Calculated properties

formula  symmetry  system  theory  remark  result  measured
CoRu2Ag  P4/mmm  -  PET-OMat-S (machine-learned potential)  -  volume 14.0 Å³/atom  -
orthorhombic W₃MoS₈  Imm2, No. 44  -  r2SCAN+rVV10  -  calculated band gap 1.04 eV  Mo0.25W0.75S2 (alloy, P63/mmc): band gap = 2.27 eV (1 layer, 300 K, scanning tunnelling spectroscopy)
orthorhombic HfO₂ (hafnium oxide)  Pbcn, No. 60  uniaxial [001] strain of +0.75%  GW (G0W0@r2SCAN)  -  calculated band gap 6.73 eV  unstrained HfO2 (monoclinic, P21/c): band gap = 5.8 eV
PtCu3  Pm-3m  -  PBEsol  doubtful  mean Fermi velocity 4.964 10⁵ m/s  -
orthorhombic C₁₈Br₆  Fdd2, No. 43  at a pressure of 4.5 GPa  HSE06+D3(BJ)  without LO-TO splitting  top optical phonon 2301 cm-1  -
rhombohedral TlInCl₆  R3̄, No. 148  -  DD-r2SCANH  -  calculated smallest direct gap 3.089 eV  -
tetragonal Al₃CoRu₄  P4/mmm, No. 123  -  PBEsol  not the ground state  density of states within about 0.4 eV of the Fermi level 0.914 states/eV per atom; largest spin moment on one atom 0.890 μB  -
La4CoBiSb  Amm2  +3% uniaxial strain along [100]  r2SCAN  -  density of states within about 0.2 eV of the Fermi level 0.671 states/eV per atom; energy relative to the unstrained cell 8.018 meV/atom; uniaxial stress, positive in tension 2.640 GPa  -
orthorhombic LiAu₃La₄  Pmm2, No. 25  constrained to the La₄Au₃Zn lattice  HSE06  -  density of states within about 0.2 eV of the Fermi level 0.691 states/eV per atom  -
trigonal RuCrV₂N₄  P3m1, No. 156  uniaxial [11̄00] strain of -3.6%  LDA  -  density of states within about 0.2 eV of the Fermi level 0.605 states/eV per atom  -
UFe2Ge2  I4/mmm  -  PBEsol+SOC  -  net moment 0.15 μB/atom  -
hexagonal WC  P-6m2  -1.5% biaxial strain in the (11-20) plane  r2SCAN  -  density of states within about 0.2 eV of the Fermi level 0.135 states/eV per atom; energy relative to the unstrained cell 13.28 meV/atom; mean in-plane stress, positive in tension -13.92 GPa  -
PtPdCuGa  P4mm  -  optB86b-vdW  -  volume 14.0 Å³/atom  -
CaZrSeO6  P312  -  PBEsol  -  calculated smallest direct gap 2.132 eV  -
trigonal CdMgSe₂  P3̄m1, No. 164  -  PBEsol  -  bulk modulus 67 GPa  -
orthorhombic CrCu₂SiSe₄  Pmn2₁, No. 31  +3.6% (100) biaxial strain  r2SCAN  -  longest distance from Si to its first shell of neighbours 2.333 Å; strain normal to the (100) plane -4.088 %  -
triclinic GaAlAu₂SSe₃  P1, No. 1  -  r2SCAN  -  density 6.588 g/cm³; mean distance to the nearest neighbour 2.364 Å; lattice constant a 6.314 Å; lattice constant b 6.339 Å; lattice constant c 6.456 Å; mean distance from the Au site to its 4 nearest neighbours 2.764 Å  -
Hf6Sn2As  P-62m  -  MS-B86bl  -  calculated band gap 0.00 eV  -
L12 Pd₃Ti  -  -  HSE06  doubtful: the average over energy may be far from the value at the Fermi level itself, and can even change the other way  density of states within about 0.2 eV of the Fermi level 0.304 states/eV per atom; mean Fermi velocity 3.142 10⁵ m/s  -
rhombohedral CuPtBa₂  R3m, No. 160  -  r2SCAN+SOC  -  calculated band gap 0.00 eV  -
orthorhombic SnClI  Pnma, No. 62  uniaxial [010] strain of -0.5%  HSE06@PBE  -  calculated band gap 3.13 eV  -
β-gallium telluride  -  at a pressure of 8 GPa  r2SCAN+D3(BJ)  -  lattice constant a 3.884 Å; lattice constant c 15.62 Å; density 6.422 g/cm³; mean distance to the nearest neighbour 2.463 Å; shortest distance from Te to its first shell of neighbours 2.584 Å; longest distance from Te to its first shell of neighbours 2.584 Å  GaTe (GaS type, P63/mmc) at ambient pressure: a = 4.06, c = 16.96 Å; GaTe (monoclinic, C2/m) at ambient pressure: density = 5.44 g/cm³
monoclinic Al₃InBN₅  Cm, No. 8  -  v2-sregTM  -  mean electron mass 0.33 m_e  -
monoclinic Nb₂Ta₂CN₃  Cm, No. 8  uniaxial [100] strain of -2%  r2SCAN  -  calculated band gap 0.00 eV  -